Computed values

crystal & space group & measured & theory & ΔE$_f$ [eV atom⁻¹] \\
\hline
perovskite MgNaF$_3$ & Pnma & formation enthalpy -1702 kJ/mol (powder, 298 K, precipitation calorimetry) & optB88-vdW & -3.48 \\
GaCr$_2$C & P6$_3$/mmc & - & OFR2 & -0.16 \\
trirutile Ta$_2$CoO$_6$ & - & - & HSEsol & -2.71 \\
GdB$_6$ & Pm$\bar{3}$m & - & RPBE & -0.46 \\
CdI2-type HfTe$_2$ & - & - & LAK & -0.87 \\
Cd$_4$P$_2$I$_3$ & Pbca & - & r2SCAN0 & -0.53 \\
rock-salt RbI & Fm-3m & formation enthalpy -334 kJ/mol (cubic, 298 K) & r²SCAN & -1.73 \\
AgZr$_2$ & I4/mmm & - & r2SCAN+D4 & -0.09 \\
cubic Laves phase Al$_2$Gd & - & - & GGA-PBEsol & -0.54 \\
InNaTe$_2$ & I4/mcm & - & optB86b-vdW & -0.58 \\
V$_5$Si$_3$ & I4/mcm & formation enthalpy -395 kJ/mol, or -0.512 eV/atom & r²SCAN & -0.61 \\
Cu2O(SO4) & C2/m & formation enthalpy -223.8 kcal/mol, or -1.213 eV/atom (single crystal, 298 K) & BEEF-vdW, with its ensemble's spread & -0.89 \\